Co2W2BAs [Pmn21]
functional: MACE-MPA-0 (machine-learned potential)
elastic Debye temperature: 422.8 K

InAlSc4N6 [C2/m]
functional: DFT (LDA)
hole mass (harmonic mean over directions): 0.489 m_e

ordered GaSe0.75S0.25 [P3m1]
functional: PBE+D3(BJ)
computed widest gap near the Fermi level: 0.951 eV
computed gap between filled and empty levels: 0.951 eV

GaInPAs [P3m1], substitutional Ge impurity at the Ga site (GeGa) (next to 4 As), 1 in every 9 substituted
functional: DFT-PBEsol
remark: doubtful
substitution energy: 1.14 eV

L10 NiCo, (1 1 0) slab, t_film = 8.6 Å
functional: DFT-r2SCAN
net moment: 1.31 μB/atom

HfSnS4 [P2/m], sheet, 1 layer
functional: PBE+D3(BJ)
cleavage energy: 0.35 J/m2

ordered NaCl0.5Br0.5 [R-3m], (11-20) slab, t_film = 4.0 Å
functional: DFT-r2SCAN
computed smallest direct gap: 4.917 eV

ZnMgSSe [P3m1], (11-20) slab, t_film = 10.0 Å
functional: HSE06@PBE
electron affinity: 3.18 eV

CuGaS2 (copper thiogallate) [P3m1], (0001) biaxial strain, ε∥ = -4.5%
functional: DFT-PBE
lattice constant a: 3.645 Å
lattice constant c: 6.382 Å

ZnSnO3 (zinc tin trioxide) [C2/m], (0 0 1) slab, t_film = 17.4 Å
functional: DFT (LDA)
electron affinity: 6.56 eV

ordered Hf0.8Zr0.2N [Cm], neutral Hf vacancy (VHf) (site 3 of 4), 30-atom host supercell
functional: DFT-PBEsol
mean outward shift of the defect site's first shell of neighbours: 0.250 Å
largest shift of a host atom: 0.268 Å

rock-salt InN [Fm-3m], (110) surface, 21.4 Å film
functional: MACE-MPA-0 (machine-learned potential)
surface energy: 1.39 J/m2

ordered Sb2Se1.5Te1.5 [Pm], 2D sheet, 3 ML
functional: DFT-HSE06
computed smallest direct gap: 0.411 eV

PtSrGe3 [I4mm], (1 0 0) slab, t_film = 9.0 Å
functional: DFT-PBEsol
mean distance to the nearest neighbour: 2.630 Å
distance between the film's outermost nuclei: 7.044 Å
shortest distance between two atoms: 2.423 Å

CdI2-type hafnium(IV) selenide, substitutional Bi impurity at the Se site (BiSe), 1 in every 18 substituted
functional: r2SCAN+D3(BJ)
substitution energy: 3.18 eV

AgGaO2 (silver gallate) [P3m1]
functional: DFT-PBEsol
energy of formation: -0.99 eV/atom

InSb (indium monoantimonide), film, in (010) orientation,, about 9 Å thick, with bismuth in place of the outermost antimony
functional: DFT-PBE
work function: 4.15 eV

face-centered cubic aluminium
functional: DFT-PBEsol
density of states within about 0.2 eV of the Fermi level: 0.407 states/eV per atom
mean Fermi velocity: 14.29 10⁵ m/s

orthorhombic germanium(II) selenide, 2D sheet, 1 monolayer
functional: rev-vdW-DF2
energy of formation: -0.13 eV/atom

Na3SbO3 [I-43m], substitutional P impurity at the O site (PO), 1 in every 12 substituted
functional: DFT-PBEsol
net spin moment of the cell: 1 μB
largest spin moment on one atom: 0.233 μB

NaAgO [I4/mmm], (110) surface, 13.2 Å film
functional: PBE+D3
electron affinity: 2.31 eV

Nb2Ti3N5 [C2/m], substitutional C impurity at the N site (CN) (site 3 of 3), 1 in every 15 substituted
functional: SevenNet-l3i5 (machine-learned potential)
substitution energy: 1.17 eV

Co2Ge [Pnma]
functional: DFT-PBEsol
lattice constant a: 4.949 Å
lattice constant b: 3.768 Å
lattice constant c: 7.131 Å
experimental value: a = 5.02, b = 3.82, c = 7.26 Å (orthorhombic Co2Si-type, XRD, on the paper's own axes)

VAlC2 [P63mc], (10-10) slab, t_film = 14.3 Å
functional: DFT-PBEsol
computed band gap: 0.00 eV

ordered Cd0.5Zn0.5Te [Cm], (0 1 0) slab, t_film = 4.4 Å
functional: DFT-PBEsol
surface energy: 0.24 J/m2

WP2 [C2/m]
functional: DFT-PBE
shortest distance between two atoms: 2.203 Å

NiFeI2Br2, 2D sheet
functional: DFT-HSE06
largest spin moment on one atom: 3.578 μB

Co2ZrSi2 [I4/mmm], (100) surface, 3.7 Å film
functional: DFT-PBEsol
work function: 4.68 eV

TaAs2 (tantalum diarsenide) [C2/m], (1 0 0) slab, t_film = 4.1 Å
functional: PET-OMat-S (machine-learned potential)
surface energy: 0.89 J/m2

Cu2Sb-type diiron arsenide, (1 0 0) slab, t_film = 9.2 Å
functional: DFT (LDA)
computed band gap: 0.00 eV
experimental value: bulk Fe2As (P4/nmm): band gap 0 eV (metallic, no gap)

ZrHf2CN2 [Imm2], (0 1 0) slab, t_film = 6.8 Å
functional: DFT-PBEsol
density of states within about 0.2 eV of the Fermi level: 0.248 states/eV per atom

Bi2Te2Se [R-3m], 2D sheet, 2 ML
functional: r2SCAN+D3(BJ)
electron affinity: 4.51 eV